{"compound": "Bi4Se3Te3", "space_group": "Cm, #8", "system": "neutral missing selenium atom (site 1 of 3), 30-site supercell", "method": "HSEsol", "computed width of the largest electronic gap close to EF [eV]": 0.235, "computed energy gap between occupied and unoccupied states [eV]": 0.235}
{"compound": "Cd6SSe5", "space_group": "Cm, #8", "system": "neutral missing selenium atom (site 5 of 5), relative to the pure elements, supercell of 24 atoms", "method": "DFT-PBEsol", "remark": "doubtful: it relaxed to a cell whose proportions differ from the given one's by over 8%", "defect formation energy [eV]": 2.62}
{"compound": "SnPbPBr", "space_group": "P2/m, #10", "method": "DFT-PBEsol", "mean Br–neighbor distance (6 nearest neighbors) [Å]": 3.226}
{"compound": "D03-ordered Fe3Al", "method": "WC", "net magnetization [μ_B/atom]": 1.49, "measured": "saturation moment per atom = 1.3 μB"}
{"compound": "Ba2SrTi3O9", "space_group": "Pm, #6", "system": "iron substituting for titanium (site 1 of 2), sublattice concentration 1/6", "method": "DFT (r2SCAN)", "substitutional energy [eV]": 6.47}
{"compound": "InGaSe2", "space_group": "P6_3mc, #186", "system": "isolated sheet, 1L", "method": "optB88-vdW", "average electron effective mass [m₀]": 0.16}
{"compound": "Ga2CO", "space_group": "R3m, #160", "method": "DFT-PBEsol", "E_f [eV atom⁻¹]": -0.47}
{"compound": "WMo3SSe7", "space_group": "Cm", "system": "sheet, 1 layer", "method": "r2SCAN+D3(BJ)", "remark": "doubtful", "conduction band minimum below the vacuum level [eV]": 4.03}
{"compound": "Zn3F2Br4", "space_group": "I4/mmm, #139", "method": "DFT-PBEsol", "C44 [GPa]": 8.67, "highest Γ-point phonon frequency of the simulation cell [cm^-1]": 506.7, "ν (Hill average)": 0.326, "polycrystalline longitudinal elastic wave velocity vl [km s⁻¹]": 3.718, "transverse wave speed cT in a polycrystalline solid [km s⁻¹]": 1.890, "elastic Debye temperature θD [K]": 218.6}
{"compound": "(010) HfSnO4 surface", "space_group": "P2_1/m, #11", "system": "film thickness 5.2 Å", "method": "DFT-PBEsol", "mean nearest-neighbour (NN) spacing [Å]": 2.018, "geometric slab thickness excluding atomic radii [Å]": 4.361, "minimum distance between any two atoms [Å]": 1.957}
{"compound": "θ-Al2O3", "space_group": "C2/m", "system": "(100) surface, 17.4 Å film", "method": "r2SCAN+D3(BJ)-ATM", "conduction band minimum below the vacuum level [eV]": 1.86, "measured": "Al2O3 (amorphous): electron affinity = 3 eV"}
{"compound": "LuInO3", "space_group": "C2/m", "system": "(100) surface, 11.7 Å film", "method": "DFT-PBE", "conduction band minimum below the vacuum level [eV]": 4.17}
{"compound": "NbSn2S6", "space_group": "P-3m1, #164", "method": "vdW-DF-cx", "average DOS within approximately ±0.4 eV of the Fermi level [states/eV per atom]": 0.240}
{"compound": "In3Al2P3As2", "space_group": "Cm, #8", "method": "PET-OMat-S (machine-learned potential)", "bulk modulus K [GPa]": 62}
{"compound": "MnFe3", "space_group": "Pm-3m, #221", "method": "DFT-PBEsol", "remark": "doubtful", "E_f [eV atom⁻¹]": 0.05}
{"compound": "Al2PAs", "space_group": "R3m", "system": "(11-20) surface, 11.8 Å film", "method": "DFT-PBE", "remark": "doubtful: it includes the strain energy of another functional's geometry", "surface energy [J/m2]": 0.78}
{"compound": "(10-10) dhcp K surface", "space_group": "P6_3/mmc, #194", "system": "film thickness 8.2 Å", "method": "DFT (r2SCAN)", "remark": "doubtful: it includes the strain energy of another functional's geometry", "surface energy [J/m2]": 0.13, "measured": "K (bcc, Im-3m): mean surface energy = 0.149 J/m²"}
{"compound": "MgZnO2", "space_group": "P3m1, #156", "system": "neutral missing magnesium atom (site 1 of 3), 36-site supercell", "method": "DFT-PBEsol", "average outward displacement of the defect's nearest neighbors [Å]": 0.321, "greatest distance moved by any host atom [Å]": 0.354}
{"compound": "TaMoN2", "space_group": "P6_3/mmc, #194", "system": "neutral tantalum on the molybdenum site, 32-site supercell", "method": "DFT-PBE", "average DOS within approximately ±0.4 eV of the Fermi level [states/eV per atom]": 0.289}
{"compound": "α-Sn", "space_group": "Fd-3m, #227", "method": "CHGNet 0.3.0 (machine-learned potential)", "C11 [GPa]": 38.18, "C12 [GPa]": 44.80, "C44 [GPa]": -10.01, "measured": "C11 = 69 GPa (cubic, single crystal), C12 = 29.3 GPa (gray tin), C44 = 36.2 GPa (inelastic neutron scattering)"}
{"compound": "L12 AlCu3", "space_group": "Pm-3m, #221", "method": "PET-OMat-S (machine-learned potential)", "alloy formation energy referenced to the Fm-3m phases of copper and aluminum [meV atom⁻¹]": -183.6}
{"compound": "(11-20) CdZn4S5 surface", "space_group": "R3m, #160", "system": "film thickness 5.8 Å", "method": "DFT (LDA)", "remark": "doubtful: it includes the strain energy of another functional's geometry", "surface energy [J/m2]": 0.68}
{"compound": "In2AlGaS6", "space_group": "R3, #146", "system": "cadmium substituting for indium (site 1 of 2), sublattice concentration 1/6", "method": "SCAN", "remark": "doubtful: it includes the strain energy of another functional's geometry", "substitutional energy [eV]": 1.48}
{"compound": "η2-AlCu", "space_group": "C2/m", "system": "(100) surface, 10.8 Å film", "method": "DFT-PBEsol", "average DOS within approximately ±0.2 eV of the Fermi level [states/eV per atom]": 0.317}
{"compound": "(0001) 4H-Au surface", "space_group": "P6_3/mmc, #194", "system": "film thickness 16.7 Å", "method": "PET-MAD-S 1.6 (machine-learned potential)", "surface energy [J/m2]": 0.78, "measured": "Au (fcc, Fm-3m): mean surface energy = 1.4 J/m²"}
{"compound": "CuPt-ordered InAlP2", "space_group": "R3m", "system": "(11-20) surface, 4.0 Å film", "method": "DFT (r2SCAN)", "conduction band minimum below the vacuum level [eV]": 3.61}
{"compound": "K2MgZnF6", "space_group": "Fm-3m, #225", "method": "HSEsol", "computed width of the largest electronic gap close to EF [eV]": 8.120, "computed energy gap between occupied and unoccupied states [eV]": 8.120}
{"compound": "kotulskite (PdTe)", "space_group": "P63/mmc", "system": "neutral Pd interstitial, 32-atom cell, Pd-rich", "method": "DFT (r2SCAN)", "remark": "doubtful: it includes the strain energy of another functional's geometry", "defect formation energy [eV]": 0.92}
{"compound": "Ta", "space_group": "Im-3m", "system": "(110) surface, 4.6 Å film", "method": "WC", "E_vac − EF [eV]": 4.69, "measured": "work function = 4.8 eV (bcc, single crystal, (110) face, thermionic emission)"}
{"compound": "wurtzite ZnSe", "space_group": "P63mc", "system": "(10-10) surface, 10.5 Å film", "method": "HSE06@PBE", "conduction band minimum below the vacuum level [eV]": 3.80, "measured": "ZnSe (F-43m): electron affinity = 4.09 eV (approximate value)"}
{"compound": "RbYCdAs2", "space_group": "Cmc2_1, #36", "method": "PBE0@PBE", "computed bandgap energy [eV]": 2.04}
{"compound": "(110) GeSi3 surface", "space_group": "Cmcm, #63", "system": "H-terminated 19.0 Å slab", "method": "HSE06@PBE", "E_vac − E_VBM [eV]": 4.90}